First-principles data

According to r2SCAN, LiNaO4W (Pnma) has a volume of 11 Å³/atom. According to r2SCAN, arsenolite (As4O6) has a volume of 18 Å³/atom. Experiment gives it a volume of 16.97 Å³/atom (295 K, diffraction). According to r2SCAN, half-Heusler CdLiSb has a volume of 24 Å³/atom. According to r2SCAN, CdPd2Sr2 (Immm) has a volume of 25 Å³/atom. At the r2SCAN level, Ca2H6Os (Fm-3m) shows a volume of 10 Å³/atom. According to r2SCAN, BF6HgLi (P1) has a volume of 13 Å³/atom. According to r2SCAN, antiperovskite Mn3NPt has a volume of 13 Å³/atom. As measured, it has a volume of 12.53 Å³/atom (diffraction). According to r2SCAN, F4Pt (Fdd2) has a volume of 13 Å³/atom. In the lab, F4Pt (Fdd2) shows a volume of 12.71 Å³/atom (293 K, diffraction). At the r2SCAN level, F2Ge (C222_1) (spin polarization neglected) shows a volume of 19 Å³/atom. Experimentally, F2Ge (P212121) has a volume of 16.73 Å³/atom (diffraction). At the r2SCAN level, K2ZnSiO4 (I-4) shows a volume of 14 Å³/atom. According to r2SCAN+D4, AsSI (P21/c) has a volume of 30 Å³/atom. According to r2SCAN, B2O6Zn3 (P-1) has a volume of 12 Å³/atom. In experiments on B2O6Zn3 (Cc), the volume is 11.16 Å³/atom (diffraction).